DFT results

Crystal	Space group	Case	Method	Remark	Result	experimental value
Ga2AlN3	I-4m2	on the lattice of In2AlN3	optB86b-vdW	-	hole mass (harmonic mean over directions) 0.262 m_e	-
sinoite (Si₂N₂O)	-	pressure: 8 GPa	DFT-PBEsol	-	hole mass (harmonic mean over directions) 1.510 m_e; shear modulus (Hill average) 89.73 GPa; Young's modulus (Hill average) 206.4 GPa; Poisson's ratio (Hill average) 0.150; longitudinal speed of sound in a polycrystal 8.541 km/s	Si2N2O (Cmc21) at ambient pressure: shear modulus = 100 GPa (ceramic, 99.6% dense), Young's modulus = 230 GPa (ceramic, extrapolated to zero porosity, MgO additive, ultrasonic phase comparison), Poisson's ratio = 0.2 (ceramic, hot-pressed)
NaNbO3	R3c	-	DFT-PBEsol	doubtful	hole mass (harmonic mean over directions) 3.279 m_e	-
ordered In₀.₅Al₀.₅N	R3̄m, No. 166	+3.38% shear, axes [11̄00] and [0001]	LDA (VWN)	doubtful	hole mass (harmonic mean over directions) 0.682 m_e	-
cubic BAs	F-43m	+2% biaxial strain in the (001) plane	PBE+D4	-	hole mass (harmonic mean over directions) 0.223 m_e; energy relative to the unstrained cell 10.08 meV/atom; mean in-plane stress, positive in tension 5.747 GPa	-
half-Heusler ScNiSb	-	-	DFT-PBEsol	doubtful: the gap is so narrow that the bands may be inverted	hole mass (harmonic mean over directions) 0.355 m_e	-
defect chalcopyrite HgGa₂S₄	-	-	DFT-PBEsol	-	hole mass (harmonic mean over directions) 0.379 m_e; shear modulus (Hill average) 22.89 GPa; Young's modulus (Hill average) 57.94 GPa; elastic constant C11 59.30 GPa; elastic constant C12 27.57 GPa	-
zircon-type HfSiO₄	-	pressure: 6 GPa	DFT-PBEsol	doubtful	hole mass (harmonic mean over directions) 2.240 m_e	-
ordered AlP₀.₅Sb₀.₅	P4̄m2, No. 115	pressure: 2 GPa	SCAN	-	hole mass (harmonic mean over directions) 0.258 m_e	-
GaAl2N3	P3m1	-	DFT-PBEsol	doubtful	hole mass (harmonic mean over directions) 0.566 m_e	-
3C-SiC	F4̄3m, No. 216	pressure: 10 GPa	DFT-PBEsol	-	hole mass (harmonic mean over directions) 0.504 m_e; shear modulus (Hill average) 195.4 GPa; Young's modulus (Hill average) 468.4 GPa; elastic constant C11 427.7 GPa; elastic constant C12 174.1 GPa	SiC (3C, F-43m) at ambient pressure: hole mass = 0.45 m_e; SiC (cubic, F-43m) at ambient pressure: C11 = 390 GPa; SiC (zinc blende (3C, beta), F-43m) at ambient pressure: shear modulus = 192 GPa (quoted earlier experiment), C12 = 142 GPa (quoted earlier experiment); SiC (β, F-43m) at ambient pressure: Young's modulus = 400 GPa (ceramic)
TlBiTeSe	C2/m, No. 12	-	rev-vdW-DF2	-	hole mass (harmonic mean over directions) 0.137 m_e; energy of mixing from TlBiSe2 and TlBiTe2 in the R-3m structure 5.322 meV/atom	-
zincblende ZnS	F4̄3m, No. 216	uniaxial strain ∥ [110]: +2%	PBE+D3	-	hole mass (harmonic mean over directions) 0.384 m_e; energy relative to the unstrained cell 1.924 meV/atom; uniaxial stress, positive in tension 1.608 GPa	unstrained ZnS (zincblende, F-43m): hole mass = 0.59 m_e (300 K)
Ga2AlP2Sb	I-4m2	-	DFT-PBEsol	-	hole mass (harmonic mean over directions) 0.163 m_e; shear modulus (Hill average) 40.99 GPa; Young's modulus (Hill average) 103.4 GPa; elastic constant C11 137.9 GPa; elastic constant C12 27.99 GPa	-
layered LiCoO₂	R3̄m, No. 166	-2% biaxial strain parallel to (101̄0)	WC	doubtful	hole mass (harmonic mean over directions) 3.728 m_e	-
ordered Ga₀.₅Al₀.₅N	P3m1, No. 156	-	PBEsol+D3(BJ)	-	hole mass (harmonic mean over directions) 0.715 m_e	-
BN	F-43m	+2% biaxial strain in the (111) plane	RPBE	-	hole mass (harmonic mean over directions) 0.571 m_e	-
zincblende Si₀.₅Ge₀.₅	-	(001)-plane biaxial strain: +1%, cell clamped out of plane	DFT-PBE	-	hole mass (harmonic mean over directions) 0.138 m_e	-
zincblende InP	-	-	DFT-PBEsol	-	hole mass (harmonic mean over directions) 0.110 m_e	hole mass = 0.64 m_e (weighted average)
rocksalt CaS	-	-	DFT-PBEsol	-	hole mass (harmonic mean over directions) 0.472 m_e; shear modulus (Hill average) 41.91 GPa; Young's modulus (Hill average) 102.5 GPa; elastic constant C11 138.9 GPa; elastic constant C12 23.02 GPa	-
Sc3AlN4	I4/mmm	-1% biaxial strain in the (001) plane	LAK	-	hole mass (harmonic mean over directions) 0.368 m_e	-
wurtzite BP	-	-	rSCAN	-	hole mass (harmonic mean over directions) 0.341 m_e	-
ordered Sc₀.₅In₀.₅N	R3̄m, No. 166	+5.4% shear, axes [0001] and [11̄00]	DFT (r2SCAN)	doubtful	hole mass (harmonic mean over directions) 0.425 m_e	-
zincblende GaP	F4̄3m, No. 216	(001)-plane biaxial strain: +1.6%, cell clamped out of plane	revTPSS	-	hole mass (harmonic mean over directions) 0.200 m_e; energy relative to the unstrained cell 5.506 meV/atom; mean in-plane stress, positive in tension 2.820 GPa	unstrained GaP (zincblende, F-43m): hole mass = 0.5 m_e (300 K)